Zr3In (space group Pm-3n) by PET-OMAD-S (machine-learned potential) (remark: without LO-TO splitting) -> highest phonon wavenumber at q = 0 (without LO–TO splitting) 202 cm-1
C3IN (space group P2_1/m), under an applied pressure of 6 GPa by LDA+SOC (remark: without LO-TO splitting) -> highest phonon wavenumber at q = 0 (without LO–TO splitting) 2260 cm-1
Hg4CdSeTe4 (space group R3m) by Stillinger-Weber (force field) (remark: without LO-TO splitting) -> highest phonon wavenumber at q = 0 (without LO–TO splitting) 201 cm-1
SeOF2 (seleninyl difluoride) (space group P1) by MACE-MPA-0+D3(BJ) (machine-learned potential) (remark: without LO-TO splitting) -> highest phonon wavenumber at q = 0 (without LO–TO splitting) 933 cm-1
TiSnPtS6 (space group P3m1) by r²SCAN+D3(BJ) (remark: without LO-TO splitting) -> highest phonon wavenumber at q = 0 (without LO–TO splitting) 381 cm-1
ScCl3 (space group Pm-3m) by r²SCAN (remark: without LO-TO splitting) -> highest phonon wavenumber at q = 0 (without LO–TO splitting) 255 cm-1
In3Al2P4Sb (space group Imm2), +1.6% [100] uniaxial strain by r²SCAN (remark: without LO-TO splitting) -> highest phonon wavenumber at q = 0 (without LO–TO splitting) 404 cm-1
Ta2GaC MAX phase, +1.2% (0001) biaxial strain by HSE06 (remark: without LO-TO splitting) -> highest phonon wavenumber at q = 0 (without LO–TO splitting) 681 cm-1
Sn2Bi2STe4 (space group R3m), using the Ge2Bi2STe4 cell parameters by r²SCAN+rVV10 (remark: without LO-TO splitting) -> highest phonon wavenumber at q = 0 (without LO–TO splitting) 217 cm-1
In3GaS3Se3 (space group R3), -3% (0001) biaxial strain by SOGGA (remark: without LO-TO splitting) -> highest phonon wavenumber at q = 0 (without LO–TO splitting) 307 cm-1
Hf3InN (space group Pm-3m) by HSE06 (remark: without LO-TO splitting) -> highest phonon wavenumber at q = 0 (without LO–TO splitting) 442 cm-1
Sc2AsTe (space group P6_3/mmc) by HSE06 (remark: without LO-TO splitting) -> highest phonon wavenumber at q = 0 (without LO–TO splitting) 273 cm-1
BaCa2Bi2 (space group P-3m1) by PBEsol (remark: without LO-TO splitting) -> highest phonon wavenumber at q = 0 (without LO–TO splitting) 170 cm-1
Na4ZnAs2 (space group R-3m), -1.6% (0001) biaxial strain by r²SCAN (remark: without LO-TO splitting) -> highest phonon wavenumber at q = 0 (without LO–TO splitting) 337 cm-1
Ta2ZrN3 (space group P6_3/mmc) by PBEsol (remark: without LO-TO splitting) -> highest phonon wavenumber at q = 0 (without LO–TO splitting) 565 cm-1
2H-tungsten(IV) selenide, under an applied pressure of 1 GPa by rev-vdW-DF2 (remark: without LO-TO splitting) -> highest phonon wavenumber at q = 0 (without LO–TO splitting) 302 cm-1 [experimental value: WSe2 (P63/mmc) at ambient pressure: highest zone-centre phonon 310 cm⁻¹ (resonant Raman scattering)]